DFT results

zinc blende cadmium selenide, at a pressure of 3 GPa | DFT (PBEsol) | unit-cell edge length a: 5.979 Å | crystal density: 5.946 g/cm3 | nearest-neighbor distance averaged over all atoms: 2.589 Å | minimum first-shell distance around Se: 2.589 Å | d_max from Se to its first coordination shell: 2.589 Å | volume change: -4.971 %; vs expt.: CdSe (sphalerite, F-43m) at ambient pressure: a = 6.05 Å (298 K); CdSe (zinc blende, F-43m) at ambient pressure: density 5.66 g/cm³
nickel disilicide (space group Fm-3m), at a pressure of 20 GPa | DFT (PBEsol) | unit-cell edge length a: 5.214 Å | crystal density: 5.382 g/cm3 | nearest-neighbor distance averaged over all atoms: 2.258 Å | minimum first-shell distance around Si: 2.258 Å | d_max from Si to its first coordination shell: 2.258 Å | volume change: -9.475 %; vs expt.: NiSi2 (cubic, Fm-3m) at ambient pressure: a = 5.416 Å, density 4.83 g/cm³ (298 K)
Heusler HfCu2Al (space group Fm-3m) | DFT (PBEsol) | unit-cell edge length a: 6.134 Å | crystal density: 9.572 g/cm3 | nearest-neighbor distance averaged over all atoms: 2.656 Å; vs expt.: a = 6.172 Å
ordered Ge0.75Si0.25 (space group P-4m2), under biaxial strain of -1.5% in the (001) plane | r2SCAN meta-GGA | unit-cell edge length a: 3.908 Å | lattice parameter c: 5.660 Å | crystal density: 4.724 g/cm3 | nearest-neighbor distance averaged over all atoms: 2.403 Å | minimum first-shell distance around Ge: 2.394 Å | d_max from Ge to its first coordination shell: 2.432 Å
rutile-type osmium dioxide, under biaxial strain of -4.5% in the (110) plane | DFT (PBEsol) | unit-cell edge length a: 4.416 Å | lattice parameter c: 3.038 Å | crystal density: 12.49 g/cm3 | nearest-neighbor distance averaged over all atoms: 1.898 Å | minimum first-shell distance around Os: 1.854 Å | d_max from Os to its first coordination shell: 1.983 Å; vs expt.: unstrained OsO2 (rutile, P42/mnm): density 11.4 g/cm³; unstrained OsO2 (tetragonal, P42/mnm): a = 4.51, c = 3.19 Å
PtS (space group P42/mmc) | r2SCAN meta-GGA | unit-cell edge length a: 3.496 Å | lattice parameter c: 6.111 Å | crystal density: 10.10 g/cm3 | nearest-neighbor distance averaged over all atoms: 2.322 Å | minimum first-shell distance around S: 2.322 Å | d_max from S to its first coordination shell: 2.322 Å; vs expt.: a = 3.469, c = 6.109 Å (tetragonal, B17), density 10.1 g/cm³
GeSi7 (space group P-4m2) | DFT (PBEsol) | unit-cell edge length a: 3.862 Å | lattice parameter c: 10.92 Å | crystal density: 2.745 g/cm3 | nearest-neighbor distance averaged over all atoms: 2.360 Å
TiSiC2 (space group P-4m2), -2.4% biaxial strain in the (110) plane | DFT (PBEsol) | unit-cell edge length a: 3.190 Å | lattice parameter c: 4.497 Å | crystal density: 3.633 g/cm3 | nearest-neighbor distance averaged over all atoms: 1.927 Å | minimum first-shell distance around C: 1.900 Å | d_max from C to its first coordination shell: 2.005 Å
Ru2Ir (space group P-3m1) | DFT (PBEsol) | unit-cell edge length a: 2.677 Å | lattice parameter c: 6.561 Å | crystal density: 16.08 g/cm3 | nearest-neighbor distance averaged over all atoms: 2.644 Å
Zr2NbCN2 (space group I4mm) | r2SCAN meta-GGA | unit-cell edge length a: 3.228 Å | lattice parameter c: 13.72 Å | crystal density: 7.327 g/cm3 | nearest-neighbor distance averaged over all atoms: 2.243 Å
galena (lead sulphide), at a pressure of 3 GPa | DFT (PBEsol) | unit-cell edge length a: 5.812 Å | crystal density: 8.094 g/cm3 | nearest-neighbor distance averaged over all atoms: 2.906 Å | minimum first-shell distance around S: 2.906 Å | d_max from S to its first coordination shell: 2.906 Å | volume change: -4.531 %; vs expt.: PbS (cubic, Fm-3m) at ambient pressure: density 7.5973 g/cm³; PbS (galena, Fm-3m) at ambient pressure: a = 5.936 Å
Hf2ZrNbN4 (space group I-4m2) | DFT (PBEsol) | unit-cell edge length a: 4.486 Å | lattice parameter c: 8.969 Å | crystal density: 10.99 g/cm3 | nearest-neighbor distance averaged over all atoms: 2.224 Å
nickeline (nickel arsenide), at a pressure of 4 GPa | DFT (PBEsol) | unit-cell edge length a: 3.571 Å | lattice parameter c: 4.907 Å | crystal density: 8.186 g/cm3 | nearest-neighbor distance averaged over all atoms: 2.399 Å | minimum first-shell distance around As: 2.399 Å | d_max from As to its first coordination shell: 2.399 Å; vs expt.: NiAs (NiAs type (B8), P63/mmc) at ambient pressure: a = 3.62, c = 5.05 Å; NiAs (nickeline, P63/mmc) at ambient pressure: density 7.79 g/cm³
MgAgAs (space group F-43m) | DFT (PBEsol) | unit-cell edge length a: 6.198 Å | crystal density: 5.778 g/cm3 | nearest-neighbor distance averaged over all atoms: 2.684 Å | mean nearest-neighbour (NN) distance of arsenic for a coordination number of 4: 2.684 Å; vs expt.: a = 6.25 Å (AgAsMg type)
Al2PAs (space group R3m) | DFT (PBEsol) | unit-cell edge length a: 3.942 Å | lattice parameter c: 19.32 Å | crystal density: 3.064 g/cm3 | nearest-neighbor distance averaged over all atoms: 2.393 Å
alpha-calcium | DFT (PBEsol) | unit-cell edge length a: 5.455 Å | crystal density: 1.640 g/cm3 | nearest-neighbor distance averaged over all atoms: 3.857 Å | shortest Ca nearest-neighbor distance: 3.857 Å; vs expt.: a = 5.576 Å (α (fcc), 298 K), density 1.55 g/cm³ (α, 300 K)
beta-molybdenum diboride, under biaxial strain of +1.5% in the (0001) plane | DFT (PBEsol) | unit-cell edge length a: 3.045 Å | lattice parameter c: 20.65 Å | crystal density: 7.066 g/cm3 | nearest-neighbor distance averaged over all atoms: 1.945 Å | minimum first-shell distance around Mo: 2.209 Å | d_max from Mo to its first coordination shell: 2.360 Å; vs expt.: unstrained MoB2 (R-3m): a = 3.012, c = 20.94 Å (powder XRD); unstrained MoB2 (rhomb, R-3m): density 7.12 g/cm³
α-lanthanum dicarbide, at a pressure of 8 GPa | DFT (PBEsol) | unit-cell edge length a: 3.787 Å | lattice parameter c: 6.430 Å | crystal density: 5.867 g/cm3 | nearest-neighbor distance averaged over all atoms: 1.717 Å | minimum first-shell distance around C: 1.291 Å | d_max from C to its first coordination shell: 1.291 Å; vs expt.: LaC2 (CaC2 type, tetragonal, I4/mmm) at ambient pressure: a = 3.92, c = 6.56 Å; LaC2 (tetragonal, I4/mmm) at ambient pressure: density 5.29 g/cm³ (298 K)
layered LiRhO2 | DFT (PBEsol) | unit-cell edge length a: 3.047 Å | lattice parameter c: 13.90 Å | crystal density: 6.325 g/cm3 | nearest-neighbor distance averaged over all atoms: 2.079 Å | mean nearest-neighbour (NN) distance of lithium for a coordination number of 6: 2.166 Å; vs expt.: a = 3.02, c = 14.3 Å (CsCl2I type)
TiCd (space group P4/nmm), under biaxial strain of +3% in the (001) plane | DFT (PBEsol) | unit-cell edge length a: 2.950 Å | lattice parameter c: 8.554 Å | crystal density: 7.153 g/cm3 | nearest-neighbor distance averaged over all atoms: 2.884 Å | minimum first-shell distance around Cd: 2.950 Å | d_max from Cd to its first coordination shell: 3.077 Å; vs expt.: unstrained TiCd (P4/nmm): a = 2.904, c = 8.954 Å (X-ray powder photographs)
CaMg2As2 (space group P-3m1), +1.5% biaxial strain in the (0001) plane | DFT (PBEsol) | unit-cell edge length a: 4.403 Å | lattice parameter c: 6.975 Å | crystal density: 3.383 g/cm3 | nearest-neighbor distance averaged over all atoms: 2.750 Å | minimum first-shell distance around As: 2.671 Å | d_max from As to its first coordination shell: 3.068 Å; vs expt.: unstrained CaMg2As2 (Al2CaSi2 type, P-3m1): a = 4.34, c = 7.13 Å (X-ray diffraction), density 3.4 g/cm³ (X-ray density)
tetragonal zinc difluoride, under biaxial strain of +2% in the (001) plane | DFT (PBEsol) | unit-cell edge length a: 4.815 Å | lattice parameter c: 3.083 Å | crystal density: 4.803 g/cm3 | nearest-neighbor distance averaged over all atoms: 2.038 Å | minimum first-shell distance around F: 2.038 Å | d_max from F to its first coordination shell: 2.071 Å; vs expt.: unstrained ZnF2 (rutile, P42/mnm): a = 4.703, c = 3.134 Å, density 4.95 g/cm³ (296 K, X-ray density)
ilmenite-type cadmium metagermanate | DFT (PBEsol) | unit-cell edge length a: 5.132 Å | lattice parameter c: 15.00 Å | crystal density: 6.784 g/cm3 | nearest-neighbor distance averaged over all atoms: 1.957 Å | mean nearest-neighbour (NN) distance of cadmium for a coordination number of 6: 2.334 Å; vs expt.: a = 5.099, c = 14.932 Å (structure refinement); CdGeO3 (diopside type, C2/c): density 5.7 g/cm³ (direct density measurement)
TiSi3C4 (space group P-4m2), under biaxial strain of +2% in the (001) plane | DFT (PBEsol) | unit-cell edge length a: 3.188 Å | lattice parameter c: 8.827 Å | crystal density: 3.334 g/cm3 | nearest-neighbor distance averaged over all atoms: 1.920 Å | minimum first-shell distance around Si: 1.902 Å | d_max from Si to its first coordination shell: 1.926 Å
rock salt potassium chloride (space group Fm-3m) | DFT (PBEsol) | unit-cell edge length a: 6.224 Å | crystal density: 2.054 g/cm3 | nearest-neighbor distance averaged over all atoms: 3.112 Å; vs expt.: a = 6.293 Å (fcc, 298 K), density 1.988 g/cm³ (directly measured bulk density)
AlBNAs (space group R3m) | r2SCAN meta-GGA | unit-cell edge length a: 3.250 Å | lattice parameter c: 16.25 Å | crystal density: 4.247 g/cm3 | nearest-neighbor distance averaged over all atoms: 1.796 Å | minimum first-shell distance around As: 2.047 Å | d_max from As to its first coordination shell: 2.047 Å
cubic boron arsenide (space group F-43m), under biaxial strain of +2.4% in the (111) plane | DFT (PBEsol) | unit-cell edge length a: 4.842 Å | crystal density: 5.018 g/cm3 | nearest-neighbor distance averaged over all atoms: 2.070 Å | minimum first-shell distance around B: 2.070 Å | d_max from B to its first coordination shell: 2.106 Å | ε⊥ (normal to the (111) plane): -0.560 %; vs expt.: unstrained BAs (zincblende, F-43m): a = 4.78 Å (298 K), density 5.22 g/cm³ (300 K)
Ga2AlP2As (space group Cm) | DFT (PBEsol) | unit-cell edge length a: 12.95 Å | b: 3.906 Å | lattice parameter c: 5.519 Å | crystal density: 3.989 g/cm3 | nearest-neighbor distance averaged over all atoms: 2.372 Å | lattice angle β of the conventional cell: 115.2 degrees
rock salt tantalum monocarbide (space group Fm-3m) | DFT (PBEsol) | unit-cell edge length a: 4.440 Å | crystal density: 14.64 g/cm3 | nearest-neighbor distance averaged over all atoms: 2.220 Å | mean nearest-neighbour (NN) distance of tantalum for a coordination number of 6: 2.220 Å; vs expt.: a = 4.454 Å (NaCl type, powder, 300 K, X-ray diffraction), density 14.3 g/cm³ (298 K)
ordered CoGe0.25Si0.75 (space group R3) | DFT (PBEsol) | unit-cell edge length a: 6.256 Å | lattice parameter c: 7.713 Å | crystal density: 7.483 g/cm3 | nearest-neighbor distance averaged over all atoms: 2.313 Å
white tin (tin), at a pressure of 1.5 GPa | DFT (PBEsol) | unit-cell edge length a: 5.779 Å | lattice parameter c: 3.139 Å | crystal density: 7.524 g/cm3 | nearest-neighbor distance averaged over all atoms: 2.994 Å | minimum first-shell distance around Sn: 2.994 Å | d_max from Sn to its first coordination shell: 3.139 Å; vs expt.: Sn (body-centred tetragonal, I41/amd) at ambient pressure: density 7.28 g/cm³; Sn (βSn, I41/amd) at ambient pressure: a = 5.831, c = 3.182 Å (in Ni-P-Sn multiphase sample, may dissolve Ni, XRD)
graphite (C) (space group P63/mmc), +0.5% biaxial strain in the (0001) plane | rev-vdW-DF2 | unit-cell edge length a: 2.477 Å | lattice parameter c: 6.585 Å | crystal density: 2.279 g/cm3 | nearest-neighbor distance averaged over all atoms: 1.430 Å | minimum first-shell distance around C: 1.430 Å | d_max from C to its first coordination shell: 1.430 Å; vs expt.: unstrained C (graphite 2H, P63/mmc): a = 2.464, c = 6.736 Å; unstrained C (lonsdaleite (hexagonal diamond), P63/mmc): density 3.51 g/cm³ (calculated density)